First-principles data

CsRb₃I₂Br₂ (#139) by DFT (LDA) (remark: without LO-TO splitting) -> highest zone-center phonon 112 cm⁻¹
MgLiSn (F-43m) by PBE+D3(BJ) -> calculated band gap 0.00 eV
ZrTiSiGe (#6), under an applied pressure of 12 GPa by DFT (PBE) -> volume 15.9 Å³ per atom
Y₂Sc₂InN₅ (#160), -2.25% strain along the [0001] axis, no transverse cell relaxation by RPBE -> hole mass (harmonic mean over directions) 0.606 m_e
Sc5AlN6 (C2/m) by DFT (PBE) -> shortest distance from N to its first shell of neighbours 2.168 Å, longest distance from N to its first shell of neighbours 2.317 Å
In2AlGaO6 (R3), -3% biaxial strain in the (0001) plane by PBE+D3 -> calculated smallest direct gap 2.171 eV
HfCoNiSi₂ (#119), -1.5% axial strain in the [001] direction by DFT (PBE) -> density of states within about 0.2 eV of the Fermi level 0.597 states/eV per atom, spin polarisation near the Fermi level -5.40 %, largest spin moment on one atom 0.521 μB, energy relative to the unstrained cell 2.074 meV/atom, uniaxial stress, positive in tension -2.942 GPa
CuSn₃O₄ (#99), +0.5% (001) biaxial strain by rev-vdW-DF2 -> lattice constant a 3.864 Å, lattice constant c 9.010 Å, density 5.971 g/cm³, mean distance to the nearest neighbour 2.142 Å, shortest distance from Sn to its first shell of neighbours 2.244 Å, longest distance from Sn to its first shell of neighbours 2.264 Å
NaCuO (#139), -1.5% axial strain in the [100] direction by CHGNet 0.3.0+D3(BJ) (machine-learned potential) -> volume 14.6 Å³ per atom; vs expt.: unstrained NaCuO (I4/mmm): volume 15.27 Å³/atom (diffraction)
GePbCSn (#115) by DFT (PBE) (remark: doubtful) -> density of states within about 0.2 eV of the Fermi level 0.213 states/eV per atom
PbSi5Ge6 (P3m1), +2% uniaxial strain along [0001], other dimensions held by RPBE -> density of states within about 0.4 eV of the Fermi level 0.134 states/eV per atom, energy relative to the unstrained cell 3.053 meV/atom, uniaxial stress, positive in tension 2.069 GPa
MgZn₂Te₃ (#186) by DFT (r2SCAN) (remark: without LO-TO splitting) -> highest zone-center phonon 295 cm⁻¹